Simulation summary

1. rhombohedral GeSiCSn (space group R3m): DFT (LDA) volume 17.0 Å³/atom
2. tetragonal HfNb3O8 (space group P-42m): DFT (r2SCAN) volume 10.8 Å³/atom
3. B1 lead(II) sulfide: AM05 volume 26.4 Å³/atom; vs experiment: volume = 25.98 Å³/atom (200 K, diffraction)
4. cubic MoSi2 (molybdenum disilicide) (space group Fm-3m): PET-OMAD-S (machine-learned potential) volume 16.2 Å³/atom; vs experiment: MoSi2 (I4/mmm): volume = 13.42 Å³/atom (diffraction)
5. monoclinic zinc tungstate, under uniaxial strain of +2% in the [010] direction: DFT (PBE) volume 11.5 Å³/atom; vs experiment: unstrained ZnWO4 (P2/c): volume = 11.07 Å³/atom (293 K, diffraction)
6. triclinic In5NP3As (space group P1), ordered Cm structure: PET-OMat-S (machine-learned potential) volume 24.6 Å³/atom
7. tetragonal PtPb4 (space group P4/nbm), -1.5% isotropic strain within the (100) plane: EAM (force field) volume 28.9 Å³/atom; vs experiment: unstrained PtPb4 (P4/nbm): volume = 26.55 Å³/atom (diffraction)
8. monoclinic Ge2OF2 (space group C2/m), -1.5% isotropic strain within the (001) plane: vdW-DF-cx volume 15.2 Å³/atom
9. scheelite-type hafnium orthosilicate: PET-OMat-S (machine-learned potential) volume 9.9 Å³/atom; vs experiment: HfSiO4 (I41/amd): volume = 10.73 Å³/atom (diffraction)
10. rhombohedral Ti3Nb2N5 (space group R-3m), under an applied pressure of 3 GPa: DFT (PBE) volume 10.0 Å³/atom
11. FePtNi6 (space group P4/mmm), -4.5% biaxial strain in the (001) plane: PET-OMat-S (machine-learned potential) volume 11.1 Å³/atom
12. monoclinic NbMoS4 (space group Cm): r²SCAN+rVV10 volume 18.7 Å³/atom
13. BaCaZr2O6 (space group Pm): MACE-MPA-0 (machine-learned potential) (remark: doubtful) volume 15.2 Å³/atom
14. MnFePd3Ni3 (space group Amm2), -1.5% biaxial strain in the (001) plane: DFT (PBEsol) volume 12.4 Å³/atom
15. monoclinic PtCuAl2 (space group P2/m): DFT (PBEsol) volume 13.9 Å³/atom
16. cubic STO (space group Pm-3m), under an applied pressure of 4.5 GPa: rigid-ion Morse (force field) volume 11.8 Å³/atom; vs experiment: SrTiO3 (Pm-3m) at ambient pressure: volume = 11.91 Å³/atom (diffraction)
17. GeTiN2 (space group R-3m): MACE-MPA-0 (machine-learned potential) volume 11.9 Å³/atom
18. TiSi5N8 (space group R-3m): DFT (PBE) volume 8.9 Å³/atom
19. rock salt lanthanum monoxide: PET-OMat-S (machine-learned potential) volume 17.2 Å³/atom
20. tetragonal TiSiS4 (space group P-4m2): PBE+D3(BJ) volume 21.5 Å³/atom
21. orthorhombic Ag5In3Sb4 (space group Pmm2): DFT (PBEsol) volume 22.7 Å³/atom
22. monoclinic SiO2 (silicon dioxide) (space group C2): DFT (LDA) volume 16.5 Å³/atom; vs experiment: SiO2 (P3121): volume = 12.56 Å³/atom (diffraction)
23. orthorhombic PtNi3Ge4 (space group Pmc2_1), under uniaxial strain of +3% in the [100] direction: WC volume 14.2 Å³/atom
24. orthorhombic W3CrO12 (space group Pmmm): DFT (PBE) volume 13.6 Å³/atom
25. CsCl-type NiGa: MACE-MPA-0 (machine-learned potential) volume 12.4 Å³/atom; vs experiment: volume = 12.09 Å³/atom (diffraction)
26. wurtzite InN (space group P63mc): DFT (PBE) volume 16.1 Å³/atom; vs experiment: volume = 15.39 Å³/atom (diffraction)
27. orthorhombic Hf3Zr (space group Pmm2), under an applied pressure of 0.5 GPa: PET-OMat-S (machine-learned potential) volume 22.5 Å³/atom
28. tetragonal CoNi3Ge2Si2 (space group P4mm): PET-OMat-S (machine-learned potential) volume 12.3 Å³/atom
29. monoclinic LaScNb2O8 (space group C2): SevenNet-l3i5 (machine-learned potential) volume 12.8 Å³/atom
30. tetragonal Li2Ag2SeTe (space group P4mm): DFT (PBEsol) volume 19.7 Å³/atom
31. trigonal InAgB2C2 (space group P-3m1): DFT (PBEsol) volume 10.9 Å³/atom
32. monoclinic TaMoGe2Si2 (space group Cm): PET-OMAD-S (machine-learned potential) volume 14.6 Å³/atom